Calculated properties

r2SCAN gives HfTaCN (Pmma) (on the lattice of HfZrCN) a N(E) within ~0.2 eV of E_F of 0.269 states/eV per atom.

HISS gives cobalt zirconium hexafluoride (#148) a mean atomic volume of 16.5 Å^3/atom. In experiments on it, the volume is 15.07 Å³/atom (diffraction).

PBEsol predicts that NbNi2 (Immm) has a N(E) within ~0.2 eV of E_F of 0.730 states/eV per atom, a mean carrier speed at the Fermi energy of 3.954 10⁵ m/s, an arithmetic mean of the Voigt and Reuss shear moduli of 68.18 GPa, an isotropic Young's modulus in the Voigt–Reuss–Hill (VRH) scheme of 185.4 GPa, a direction-averaged Drude plasma frequency of 5.246 eV and a ⟨ρλ⟩ (orientational average) of 8.239 10⁻¹⁶ Ω m².

HSE06 gives BaSc2Zn2 (#65) (remark: without LO-TO splitting) a maximum zone-center phonon frequency (no LO-TO splitting) of 218 cm^-1.

r2SCAN predicts that Ba4Hf3SnO12 (#123) (remark: doubtful: two programs disagree under PBEsol) has a low-frequency dielectric constant of 30.5.

SOGGA gives TiPtGe (#186) a mean atomic volume of 15.6 Å^3/atom.

HSE06 gives TiSi2C3 (P63mc) a calculated electronic band gap of 1.88 eV.

SevenNet-l3i5+D3(BJ) (machine-learned potential) gives MgAg2SnSe4 (#121) an enthalpy of formation of -0.43 eV atom⁻¹.

SevenNet-0 (machine-learned potential) predicts that Mg5S4Te (I-4m2) (+1.5% biaxial strain in the (001) plane) (remark: without LO-TO splitting) has a maximum zone-center phonon frequency (no LO-TO splitting) of 332 cm^-1.

r2SCAN predicts that Sn6CSi3 (R3m) has an enthalpy of formation of 0.40 eV atom⁻¹.

WC predicts that CdPbN2 (#122) has an enthalpy of formation of 0.45 eV atom⁻¹.

PBEsol+D3(BJ) predicts that germanium oxide (#72) (pressure: 6 GPa) has a mean atomic volume of 11.5 Å^3/atom. Experimentally, GeO2 (P42/mnm) at ambient pressure has a volume of 9.23 Å³/atom (diffraction).